Calculations on WGeO₄ in Pnna (+0.5% biaxial strain in the (010) plane) with DFT (r2SCAN) (remark: doubtful) yield a hole conductivity effective mass (directional harmonic mean) of 3.401 m0. With DFT (PBE), we obtain for selenium (Se) in P3₁21 (remark: doubtful: it relaxed to a cell whose proportions differ from the given one's by over 8%) a computed smallest valence-to-conduction band gap at the same k-point of 1.030 eV. As measured, Se (P3121) has a smallest direct gap of 1.95 eV (at an unstated temperature). With MEAM (force field), we obtain for L10 iron platinum in P4/mmm (+1% biaxial strain in the (001) plane, other dimensions held) (remark: without LO-TO splitting) a highest optical phonon frequency at Γ of 213 cm-1. Calculations on PbSiSe₃ in R3m (+1.6% biaxial strain in the (0001) plane) with rev-vdW-DF2 yield a density of electronic states g(E) within roughly 0.2 eV on either side of the Fermi level of 0.289 states/eV per atom, a strain-induced change in total energy of 2.113 meV atom⁻¹ and an average in-plane stress (tensile positive) of 0.542 GPa. Calculations on ZrMoCN in R3m with DFT (LDA) yield a density of electronic states g(E) within roughly 0.2 eV on either side of the Fermi level of 0.356 states/eV per atom, a mean Fermi speed of 5.109 10⁵ m/s, a polycrystalline shear modulus in the Voigt-Reuss-Hill approximation of 175.8 GPa, a Young's modulus (Voigt–Reuss–Hill average) of 443.6 GPa, an elastic constant C11 of 546.6 GPa and an elastic constant C12 of 195.2 GPa. Calculations on LaFePtGe₂ in I-4m2 with DFT (PBE) yield a density of electronic states g(E) within roughly 0.2 eV on either side of the Fermi level of 0.924 states/eV per atom, a spin polarization near the Fermi level of -37.79 % and a largest on-site spin moment of 2.232 μ_B. With DFT (r2SCAN), we obtain for B1 barium selenide (at 1.5 GPa) a volume per atom of 35.6 Å^3/atom. As measured, BaSe (Fm-3m) at ambient pressure has a volume of 35.94 Å³/atom (diffraction). Calculations on InGaAl2O6 in R3 with SevenNet-l3i5 (machine-learned potential) yield a volume per atom of 10.1 Å^3/atom.